First-principles data

| crystal | space group | lab value | method | remark | calculated band gap [eV] |
|---|---|---|---|---|---|
| Sr2SiS4 | P21/m | band gap 4.35 eV (monoclinic P21/m, powder, diffuse reflectance) | an optimally tuned hybrid with spin-orbit coupling | - | 4.86 |
| rhombohedral CdMgSTe | R3m | - | HSE06 hybrid DFT | - | 1.61 |
| fergusonite NbO4Y | C2/c | band gap 4.4 eV (transmittance) | r²SCANh | - | 5.04 |
| orthorhombic BaCu2Te2 | Pnma | - | HSEsol | - | 1.17 |
| CuGa2AsS2 | I-4m2 | - | DD-r²SCANH with spin-orbit coupling | - | 1.06 |
| triclinic Ag16BiGa15S24Te8 | P1 | - | r²SCANh | - | 1.94 |
| trigonal LiScTe2 | P-3m1 | - | r²SCAN+rVV10 | - | 0.76 |
| monoclinic S2Sc5 | C2/c | - | DFT-LDA | - | 0.00 |
| rhombohedral B2GeO6Pb | R-3 | - | G0W0 with spin-orbit coupling | - | 6.16 |
| orthorhombic AlTm | Cmcm | - | r²SCAN+rVV10 | 4f levels left out | 0.00 |
| LiNbO3-type GeO3Zn | R3c | - | HSE06 hybrid DFT | - | 3.68 |
| orthorhombic Au3Si2Sr | Cmcm | - | r²SCAN+rVV10 | - | 0.00 |
| triclinic F8Li2Mn3 | P-1 | - | r²SCAN+U | - | 3.81 |
| Rb2HgO2 | I4/mmm | - | an optimally tuned hybrid with spin-orbit coupling | - | 4.50 |
| triclinic O10Sn4Ti | P-1 | - | an optimally tuned hybrid with spin-orbit coupling | - | 4.25 |
| β-AlNaO2 | - | - | HSE06 hybrid DFT | - | 5.68 |